Calculated properties

Crystal & Space group & Theory & Result & measured \\
\hline
CsLaZnTe$_{3}$ & #63 & HSE & calculated least direct gap 2.29 eV & band gap 2.12 eV (orthorhombic, approximate) \\
NaLiAg$_{2}$Te$_{2}$ & #31 & HSE & calculated least direct gap 1.16 eV & - \\
MgSnF6 & R-3 & r²SCAN+rVV10 & calculated least direct gap 6.34 eV & - \\
CuTaO$_{3}$ & #167 & HSE & calculated least direct gap 2.14 eV & band gap 2.23 eV (powder, diffuse reflectance) \\
LiWO$_{3}$(OH)·H$_{2}$O & #7 & HSE & calculated least direct gap 4.03 eV & - \\
Ca$_{6}$La$_{6}$O$_{3}$(BO$_{3}$)$_{7}$F$_{3}$ & #174 & r²SCAN & calculated least direct gap 5.68 eV & - \\
CsNa2Ag3Sb2 & R-3m & HSE & calculated least direct gap 0.96 eV & - \\
CdGa2Te4 & I-42m & r²SCAN+rVV10 & calculated least direct gap 0.83 eV & - \\
Ba3Br4Cl4 & C2/m & HSE & calculated least direct gap 3.21 eV & - \\
Ruddlesden–Popper K$_{2}$SrTa$_{2}$O$_{7}$ & - & HSE & calculated least direct gap 4.10 eV & - \\
BeGeN$_{2}$ & #33 & HSE & calculated least direct gap 5.03 eV & BeGeN2 (Pmc21): band gap 4.9 eV (powder, diffuse reflectance) \\
SrBe$_{3}$O$_{4}$ & #146 & r²SCAN & calculated least direct gap 4.46 eV & - \\
CaAl2Si2-type BaMg$_{2}$As$_{2}$ & - & HSE & calculated least direct gap 2.16 eV & - \\
TlSe-type TlInTe$_{2}$ & - & HSE & calculated least direct gap 1.08 eV; calculated band gap with spin-orbit coupling 0.84 eV & band gap 0.86 eV (indirect) \\
Li$_{3}$CoF$_{5}$ & #4 & r²SCAN+U & calculated least direct gap 4.00 eV & - \\
CaHAsO$_{4}$ & #1 & HSE & calculated least direct gap 5.92 eV & - \\
AgAuS & #63 & HSE & calculated least direct gap 1.96 eV; calculated band gap with spin-orbit coupling 1.14 eV & - \\
AgGaSiSe$_{4}$ & #82 & HSE & calculated least direct gap 2.89 eV & - \\
K$_{4}$LiTa$_{3}$O$_{10}$ & #186 & HSE & calculated least direct gap 4.01 eV; calculated band gap with spin-orbit coupling 4.00 eV & - \\
Li$_{4}$SrP$_{2}$ & #194 & HSE & calculated least direct gap 2.30 eV & - \\
BaPO$_{3}$ & #150 & HSE & calculated least direct gap 6.65 eV & - \\
ZrSb$_{2}$Se$_{5}$ & #12 & HSE06+D3 & calculated least direct gap 0.10 eV; density 5.79 g/cm³; energy above competing phases 71 meV/atom & - \\
NbPO5 & P2/m & HSE & calculated least direct gap 3.24 eV & - \\
CsSnF$_{3}$ & #161 & HSE & calculated least direct gap 4.76 eV & - \\